First-principles data

WC gives InAl2As3 in P3m1 a volume of 24.5 Å³ per atom. DFT-LDA gives BiScSTe2 in R3m a volume of 27.0 Å³ per atom. r²SCAN gives InBAsSb in R3m a volume of 23.2 Å³ per atom. GGA-PBE gives TiTaN2 in P4/mmm a volume of 10.2 Å³ per atom. rVV10 predicts that AlB2N2P in Cm has a volume of 13.7 Å³ per atom. MACE-MPA-0 (machine-learned potential) predicts that BeZnSTe in Cm (+1.6% biaxial strain in the (001) plane) has a volume of 21.5 Å³ per atom. GGA-PBE predicts that AgCu11Al4 in P-4m2 (at 3 GPa) has a volume of 12.7 Å³ per atom. SevenNet-l3i5 (machine-learned potential) gives Ge3ZrO8 in Amm2 a volume of 11.1 Å³ per atom. MACE-MPA-0 (machine-learned potential) gives BaB2S4 in Cc a volume of 22.4 Å³ per atom. When it is measured, the volume is 20.99 Å³/atom (diffraction). PBE+D3(BJ) predicts that TaMo3Se8 in Imm2 (-1% biaxial strain in the (010) plane) has a volume of 19.7 Å³ per atom. r²SCAN gives delafossite LaCuO2 in R-3m (-1.5% biaxial strain in the (0001) plane) a volume of 17.8 Å³ per atom. In the lab, unstrained LaCuO2 (R-3m) shows a volume of 18.10 Å³/atom (diffraction). GGA-PBEsol predicts that ordered ZnSe0.5Te0.5 in P3m1 has a volume of 25.2 Å³ per atom.